Computed values

[LDA] LaRh2InPb (No. 107): density of states within about 0.2 eV of the Fermi level = 0.597 states/eV per atom
[LDA] Ge2BiGaTe5 (No. 160), cell parameters taken from Ge2BiSbTe5: density of states within about 0.2 eV of the Fermi level = 0.320 states/eV per atom
[PBEsol] LaVN2 (No. 123) (remark: not the ground state): density of states within about 0.2 eV of the Fermi level = 1.013 states/eV per atom, mean Fermi velocity = 2.124 10⁵ m/s, spin polarisation near the Fermi level = 77.76 %, largest spin moment on one atom = 1.780 μB
[r2SCAN] TiSnTaS6, 2D slab, +1.2% equibiaxial in-plane strain: density of states within about 0.2 eV of the Fermi level = 0.200 states/eV per atom, energy relative to the unstrained cell = 2.781 meV/atom, mean in-plane stress, positive in tension = 1.056 N/m
[PBE+D3(BJ)] SnSSe (No. 187): density of states within about 0.2 eV of the Fermi level = 0.414 states/eV per atom
[WC] MgAg3 (No. 221), cell parameters taken from MgPd3: density of states within about 0.2 eV of the Fermi level = 0.263 states/eV per atom, mean Fermi velocity = 12.05 10⁵ m/s
[PBE] Hg3Sb2 (No. 224) (remark: doubtful): density of states within about 0.2 eV of the Fermi level = 0.459 states/eV per atom
[PBE] Ta2NbSi6 (No. 21), uniaxially strained by -1.2% along [010]: density of states within about 0.2 eV of the Fermi level = 0.346 states/eV per atom, energy relative to the unstrained cell = 2.262 meV/atom, uniaxial stress, positive in tension = -4.220 GPa
[PBE] Ba3Hg3As2P (No. 174): density of states within about 0.2 eV of the Fermi level = 0.417 states/eV per atom
[PBEsol] quicksilver (Hg) (No. 166): density of states within about 0.2 eV of the Fermi level = 0.274 states/eV per atom, mean Fermi velocity = 13.06 10⁵ m/s
[PBE] Sn2HfNbO6 (No. 225): density of states within about 0.2 eV of the Fermi level = 0.444 states/eV per atom
[PBE] iron difluoride (FeF2) (No. 136): density of states within about 0.2 eV of the Fermi level = 0.470 states/eV per atom, spin polarisation near the Fermi level = -100 %, largest spin moment on one atom = 3.430 μB [observed: ordered moment 4.05 μB (for Fe, at a low temperature)]